* B3NP2 (Imm2): v2-sregTM hole mass (harmonic mean over directions) 0.289 m_e
* tetragonal ordered LuW0.5Mo0.5 (No. 99): DFT (PBEsol) elastic Debye temperature 250.4 K
* orthorhombic ScInZnSe3 (No. 63): AM05 energy of formation -0.96 eV/atom
* tetragonal MgCu2PbTe4 (No. 121): DFT-LDA volume 30.0 Å³/atom
* orthorhombic TaNbGe (No. 69): HSE06 hybrid DFT energy of formation -0.45 eV/atom
* LaCuSb (P63/mmc): optB88-vdW volume 24.9 Å³/atom
* YLuO4 (C2/m): DFT (PBEsol) shear modulus (Hill average) 66.84 GPa, Young's modulus (Hill average) 176.4 GPa, highest zone-centre vibration of the computed cell 903.6 cm⁻¹, energy of mixing from YO2 and LuO2 in the C2/m structure 1.917 meV/atom, Poisson's ratio (Hill average) 0.320, longitudinal speed of sound in a polycrystal 5.850 km/s
* tetragonal BeAu2SiTe4 (No. 82): PET-OMat-S (machine-learned potential) elastic constant C44 28.89 GPa, Poisson's ratio (Hill average) 0.325, longitudinal speed of sound in a polycrystal 3.367 km/s, transverse speed of sound in a polycrystal 1.716 km/s, elastic Debye temperature 188.3 K
* KSnFI2 (P21/m), -1.5% biaxial strain in the (001) plane: HSE06+D3(BJ) calculated smallest direct gap 3.369 eV, energy relative to the unstrained cell 1.443 meV/atom, mean in-plane stress, positive in tension -0.530 GPa
* rutile-type CrO2: AM05 (remark: not the ground state) net moment 0.00 μB/atom; vs experimental value: saturation moment per atom 0.677 μB (extrapolated to 0 K)
* hexagonal Kr (No. 194), pressure: 2 GPa: PET-OMat-S+D3(BJ) (machine-learned potential) lowest optical phonon at the zone centre (negative if imaginary) 36.30 cm⁻¹
* rhombohedral Na2HfWO6 (No. 148): r2SCAN meta-GGA (remark: doubtful) hole mass (harmonic mean over directions) 4.227 m_e
* orthorhombic LaInO3 (Pnma), -2.25% uniaxial strain along [100]: r2SCAN meta-GGA (remark: without LO-TO splitting) top optical phonon 625 cm-1
* tetragonal GdCuOSe (No. 129), uniaxial strain ε = +1.5% along [100]: r2SCAN meta-GGA volume 16.8 Å³/atom
* Al2B3N5 (R3m), -1.5% biaxial strain in the (0001) plane: r²SCAN+D3(BJ) calculated smallest direct gap 4.201 eV
* orthorhombic K2PtAs2 (No. 63): DFT (PBEsol) lowest optical phonon at the zone centre (negative if imaginary) 25.97 cm⁻¹
* zinc-blende Si0.5Ge0.5 (No. 216), +1.2% biaxial strain parallel to (111): r2SCAN meta-GGA calculated band gap 0.70 eV; vs experimental value: Si0.5Ge0.5 (alloy, amorphous): optical gap 1.45 eV (film, hydrogenated a-Si,Ge:H, about 50 at.% Ge, glow discharge, Tauc plot)
* tetragonal HfTiNbGa (No. 99): MACE-MPA-0 (machine-learned potential) lowest optical phonon at the zone centre (negative if imaginary) 100.7 cm⁻¹
* tetragonal Al3NP2 (No. 115), uniaxial strain ε = +3% along [001]: PET-MAD-S 1.6 (machine-learned potential) mean lattice thermal conductivity at 300 K 39.17 W/(m K), lattice thermal conductivity across the c axis at 300 K 43.62 W/(m K), lattice thermal conductivity along the c axis at 300 K 30.26 W/(m K), mean lattice thermal conductivity at 300 K with a single isotope of each element 39.17 W/(m K)
* Mg2Hg2SSe3 (P3m1), -2% biaxial strain in the (10-10) plane: HSE06 hybrid DFT lattice constant c 13.50 Å, density 5.631 g/cm³, mean distance to the nearest neighbour 2.549 Å, shortest distance from S to its first shell of neighbours 2.440 Å, longest distance from S to its first shell of neighbours 2.578 Å, strain normal to the (10-10) plane 2.117 %
* cubic HfOsIrAl (No. 216): MGGAC hole mass (harmonic mean over directions) 0.172 m_e
* orthorhombic GaAl2P3 (No. 44), uniaxial strain ε = -2% along [100]: B3LYP calculated smallest direct gap 3.129 eV
* orthorhombic YAgSSe (No. 35), uniaxially strained by +2.25% along [010], zero transverse strain: DFT (PBEsol) energy relative to the unstrained cell 4.009 meV/atom, uniaxial stress, positive in tension 2.507 GPa
* orthorhombic Fr2CuAgO4 (No. 38): DFT (PBEsol) (remark: without LO-TO splitting) top optical phonon 622 cm-1
* Al3As2Bi (P3m1), on the lattice of Al3As2Sb: HSE06 hybrid DFT calculated band gap 0.72 eV
* cubic TaAgCu2 (No. 225): PET-MAD-S 1.6 (machine-learned potential) energy of formation 0.21 eV/atom
* rhombohedral Nb3Mo3Al2 (No. 155): HSE06 hybrid DFT energy of formation -0.26 eV/atom
* rutile SnO2 (P42/mnm): DFT-LDA volume 11.7 Å³/atom; vs experimental value: volume 11.91 Å³/atom (diffraction)
* hexagonal Ta3TiV2N6 (No. 174): r²SCAN+SOC volume 10.4 Å³/atom
* trigonal LaInGe2 (No. 164): DFT-LDA volume 23.9 Å³/atom
* rhombohedral CsRb2InCl6 (No. 146): B3PW91 volume 37.7 Å³/atom
* rhombohedral ordered CdSe0.6Te0.4 (No. 160): Stillinger-Weber (force field) (remark: without LO-TO splitting) top optical phonon 247 cm-1